Calculated properties

Crystal & Symmetry & Case & experimental value & Theory & Remark & Result \\
\hline
Mg₂PtRhCu₄ & I4/mmm & - & - & GGA-PBEsol & without LO-TO splitting & highest-frequency Γ mode without LO–TO splitting 336 cm^-1 \\
HfPtCuSi₂ & I4̄m2 & - & - & rev-vdW-DF2 & - & E_form -0.61 eV atom⁻¹ \\
BaCoNiP2 & I-4m2 & - & - & DFT-LDA & doubtful: it includes the strain energy of another functional's geometry & E_form -0.87 eV atom⁻¹ \\
CaYPtGa & Amm2 & - & - & r2SCAN+SOC & - & E_form -0.88 eV atom⁻¹ \\
Y₂Ag₂ZnHgGa₄ & C222 & - & - & GGA-PBEsol & - & volume 19.0 Å^3/atom \\
Rh₃NiGa₂ & Cmmm & - & - & PBEsol+DMFT & - & largest long-lived d-shell local moment in the paramagnetic state 0.579 Bohr magnetons; largest instantaneous d-shell magnetic moment 1.201 Bohr magnetons; effective mass enhancement 1.853 \\
YP₅ & P2₁/m & +1.6% uniaxial strain along [010] & - & r2SCAN+D3(BJ)-ATM & - & volume 20.3 Å^3/atom \\
CaLaZn₄ & F4̄3m & - & - & r2SCAN meta-GGA & - & E_form -0.30 eV atom⁻¹ \\
LaNiSiN & P4/nmm & - & - & SevenNet-l3i5 (machine-learned potential) & - & volume 15.5 Å^3/atom \\
L12 TiAl₃ & - & +4.5% shear strain between [110] and [001] & - & TM & - & density of states within about 0.2 eV of the Fermi energy 0.580 states/eV per atom; Fermi velocity averaged over the Fermi surface 5.089 10⁵ m/s; total energy per atom referenced to zero strain 9.164 meV/atom; shear stress σ_s 4.234 GPa \\
AgHg₂GaS₄ & I4̄2m & +1% biaxial strain in the (001) plane & - & HSE06 hybrid DFT & - & volume 24.0 Å^3/atom \\
Cd2AsP3 & C2 & - & - & r2SCAN meta-GGA & - & average distance from As to its 4 nearest neighbors 2.536 angstrom; average distance from P to its 4 nearest neighbors 2.436 angstrom \\
Cd₂Zn₃Te₅ & I4̄m2 & - & - & GGA-PBEsol & - & lowest Γ-point phonon frequency excluding acoustic modes (imaginary reported as negative) 31.97 cm^-1 \\
ScCuCoGa & F4̄3m & - & - & WC & - & calculated bandgap 0.00 eV \\
LaCu₂InO₄ & P3̄m1 & - & - & HISS+SOC & - & B_0 124 GPa \\
CdZn₃SeTe₃ & Amm2 & +1% biaxial strain in the (010) plane, other dimensions held & - & r2SCAN meta-GGA & - & lowest Γ-point phonon frequency excluding acoustic modes (imaginary reported as negative) 40.41 cm^-1 \\
CuAl & P6/mmm & - & CuAl (C2/m): volume 14.03 Å³/atom (diffraction) & PET-OMat-S (machine-learned potential) & - & volume 15.2 Å^3/atom \\
Ti₃TaGa₂N₂ & P3m1 & - & - & MACE-MPA-0 (machine-learned potential) & - & elastic tensor component C44 107.2 GPa; VRH Poisson's ratio 0.250; aggregate compressional wave velocity V_P 6.186 km/s; transverse acoustic velocity v_T in polycrystalline form 3.571 km/s; Debye temperature from elastic constants 498.1 K \\
RuIr₃ & I4/mmm & - & - & r2SCAN+SOC & - & volume 14.0 Å^3/atom \\
La₂OsPd & Amm2 & - & - & r2SCAN+D3(BJ) & - & density of states within about 0.2 eV of the Fermi energy 0.365 states/eV per atom; Fermi velocity averaged over the Fermi surface 4.425 10⁵ m/s \\
CoCuAl₂ & P4/mmm & - & - & r2SCAN meta-GGA & - & intrinsic resistivity at 300 K 13.2 μΩ-cm \\
LiSnAs & P3m1 & - & - & rev-vdW-DF2 & - & elastic tensor component C33 19.18 GPa; elastic tensor component C44 5.60 GPa; VRH Poisson's ratio 0.310 \\
Cu₅Al₃ & Cmmm & - & - & DFT-LDA & - & E_form -0.22 eV atom⁻¹ \\
InGa₂PAs₂ & P3m1 & - & - & DFT-LDA & - & volume 23.1 Å^3/atom \\